We ran GLLB-SC on monoclinic ordered Cd₀.₅Zn₀.₅S (Cm) (shear strain of +5.4% between the [100] and [010] directions) and found that its calculated minimum direct band gap is 2.777 eV.
When CsCl-type CoAl (pressurized to 6 GPa) is calculated with PBE, the cell volume per atom is 11.3 Å^3/atom.
When rhombohedral GaAlO₃ (R3c) (under uniaxial strain of -1% in the [11̄00] direction) is calculated with PBEsol, the E(ε) − E(0) is 0.984 meV/atom and the σ (uniaxial, tension positive) is -3.473 GPa.
We ran LDA on rhombohedral PtNi₃Si₄ (R3) (pressurized to 3 GPa) and found that its cell parameter a is 6.442 Å, its lattice constant c is 7.790 Å, its ρ_calc is 8.604 g/cm³, its average nearest-neighbor distance ⟨d_NN⟩ is 2.336 Å, its distance from nickel to the closest atom in its first coordination shell is 2.313 Å and its distance from nickel to the furthest atom in its first coordination sphere is 2.888 Å.
We ran PBE on In4Ga3N7 (R3m) and found that its cell volume per atom is 14.2 Å^3/atom.
We ran PBEsol on monoclinic TiV₂NbO₈ (Pm) ((010)-plane biaxial strain: -2%) and found that its cell volume per atom is 16.3 Å^3/atom.
When Te-I ((0001)-plane biaxial strain: +2%) is calculated with PBEsol+D3(BJ), the cell volume per atom is 31.8 Å^3/atom. Experimentally, unstrained Te (P3121) has a volume of 33.94 Å³/atom (diffraction).
When trigonal Mo₃NbS₄Se₄ (P3m1) is calculated with GFN1-xTB (tight binding), the density of states within about 0.4 eV of the Fermi energy is 0.315 states/eV per atom.
When Pt10In2CS (Pmmm) (at 3 GPa) is calculated with PBEsol, the density of states within about 0.4 eV of the Fermi energy is 0.389 states/eV per atom.
We ran GW (G0W0 from PBE) on tetragonal BaTe₂ (I4/mcm) and found that its calculated E_g is 0.97 eV.
When hexagonal HfMn₆Ga₆ (P6/mmm) is calculated with PBE, the calculated E_g is 0.00 eV.
When TaMo (Cmmm) is calculated with PBEsol, the polycrystalline shear wave velocity is 2.478 km/s and the Debye temperature from elastic constants is 326.4 K.